Benchmark for La21Fe8C12Bi7 (Fm-3m)

Volume
- calculated, DFT (r2SCAN): 24.03 Å³/atom
- experiment: 23.34 Å³/atom (293 K, diffraction)